When rhombohedral Pt6TeSe5 (#155) is calculated with MACE-MPA-0 (machine-learned potential), the volume per atom is 20.1 Å³ per atom.

We ran SevenNet-0+D3(BJ) (machine-learned potential) on Li2ZrWO6 (R3) (-3% biaxial strain in the (0001) plane) and found that its volume per atom is 10.6 Å³ per atom.

We ran PBE+D3(BJ) on rhombohedral Bi2S3 (#166) and found that its volume per atom is 25.5 Å³ per atom. Experiment gives Bi2S3 (Pnma) a volume of 25.36 Å³/atom (diffraction).

We ran PET-OMat-S (machine-learned potential) on Ruddlesden–Popper Ba3Zr2O7 and found that its volume per atom is 16.5 Å³ per atom.

We ran PET-OMat-S (machine-learned potential) on rhombohedral Ge2SSe (#166) and found that its volume per atom is 21.4 Å³ per atom.

We ran PET-OMat-S (machine-learned potential) on monoclinic TaNb2C3 (#10) and found that its volume per atom is 11.4 Å³ per atom.

When monoclinic NaFeO2 (#12) (biaxial ε∥ = +0.5%, (100) plane) is calculated with SevenNet-0+D3(BJ) (machine-learned potential), the volume per atom is 10.8 Å³ per atom. When unstrained NaFeO2 (Pna21) is measured, the volume is 13.60 Å³/atom (diffraction).

We ran PBE+D3(BJ) on trigonal SnReS3Se (#156) and found that its volume per atom is 20.3 Å³ per atom.